| Compound | Space group | System | Method | Remark | Highest zone-center phonon frequency [cm⁻¹] | lab value |
|---|---|---|---|---|---|---|
| CsO | #71 | - | GGA-PBEsol | without LO-TO splitting | 837 | highest zone-centre phonon 742 cm⁻¹ (by Raman scattering) |
| wurtzite InSb | #186 | Cmc21 symmetry before relaxation | PET-OMAD-S (machine-learned potential) | without LO-TO splitting | 174 | InSb (zincblende, F-43m): highest zone-centre phonon 179.6 cm⁻¹ (300 K, polarized micro-Raman) |
| beta-NaN$_3$ | - | uniaxially strained by +3% along [0001] | GGA-PBEsol | doubtful; without LO-TO splitting | 2182 | - |
| beta-AgI | P63mc | - | GGA-PBEsol | without LO-TO splitting | 124 | AgI (P63mc): highest zone-centre phonon 112 cm⁻¹ (nanostructure, Raman scattering) |
| antifluorite Li$_2$S | #225 | external pressure of 5 GPa | GGA-PBEsol | without LO-TO splitting | 435 | Li2S (Fm-3m) at ambient pressure: highest zone-centre phonon 373 cm⁻¹ (powder, Raman spectroscopy) |
| HfPtSi | F-43m | - | GGA-PBEsol | without LO-TO splitting | 263 | - |
| Cd$_2$ZnSeTe$_2$ | #119 | - | PET-OMat-S (machine-learned potential) | without LO-TO splitting | 178 | - |
| InSe | #225 | cell parameters taken from InTe | GGA-PBEsol | without LO-TO splitting | 25 | unstrained InSe (gamma (layered), R3m): highest zone-centre phonon 227 cm⁻¹ (Raman) |
| half-Heusler LiInGe | #216 | - | PET-OMAD-S (machine-learned potential) | without LO-TO splitting | 258 | - |
| LiPt$_5$ | #191 | - | GGA-PBEsol | without LO-TO splitting | 253 | - |
| CaCd$_2$As$_2$ | #164 | - | PET-OMAD-S (machine-learned potential) | without LO-TO splitting | 188 | - |
| WC-type HfS | - | - | LDA | without LO-TO splitting | 330 | - |
| fluorite-type PtAl$_2$ | #225 | - | GGA-PBEsol | without LO-TO splitting | 298 | - |
| ZnCSe$_3$ | #167 | - | GGA-PBEsol | without LO-TO splitting | 783 | - |
| half-Heusler LiAlSi | - | -2% biaxial strain parallel to (110) | PBEsol+D3(BJ) | without LO-TO splitting | 421 | - |
| WVGeSi3 | P4mm | - | PET-OMat-S (machine-learned potential) | without LO-TO splitting | 382 | - |
| LiI | #186 | - | GGA-PBEsol | without LO-TO splitting | 311 | LiI (Fm-3m): highest zone-centre phonon 144 cm⁻¹ (film, far-infrared transmission) |
| spinel CdAl$_2$O$_4$ | - | - | GGA-PBEsol | without LO-TO splitting | 762 | - |
| rock salt KH | - | - | PET-OMAD-S (machine-learned potential) | without LO-TO splitting | 442 | - |
| RuPtAgAl | #216 | - | rVV10 | without LO-TO splitting | 232 | - |
| D022 TaAl$_3$ | #139 | - | GGA-PBEsol | without LO-TO splitting | 361 | - |
| CaMg$_2$Bi$_2$ | #164 | - | PET-OMAD-S (machine-learned potential) | without LO-TO splitting | 231 | - |
| W2Al3 | I4/mmm | - | r²SCAN | without LO-TO splitting | 364 | - |
| defect chalcopyrite ZnIn$_2$Se$_4$ | - | - | GGA-PBEsol | without LO-TO splitting | 216 | - |
| cubic Laves phase ZrMo$_2$ | - | - | PET-OMAD-S (machine-learned potential) | without LO-TO splitting | 318 | - |
| Al$_3$AsSb$_2$ | #119 | - | PET-OMat-S (machine-learned potential) | without LO-TO splitting | 344 | - |
| 2H-GeC | - | +1% biaxial strain parallel to (0001) | GGA-PBEsol | without LO-TO splitting | 754 | - |
| CsCl-type RhAl | - | external pressure of 6 GPa | LDA | without LO-TO splitting | 311 | - |
| TiNiSi | #216 | - | GGA-PBEsol | without LO-TO splitting | 344 | - |
| ZrWAl$_6$ | #123 | - | r²SCAN | without LO-TO splitting | 374 | - |
| TlSe-type TlInS$_2$ | - | - | GGA-PBEsol | without LO-TO splitting | 330 | - |
| B1 TaC | - | +1% biaxial strain parallel to (001) | GGA-PBEsol | without LO-TO splitting | 572 | - |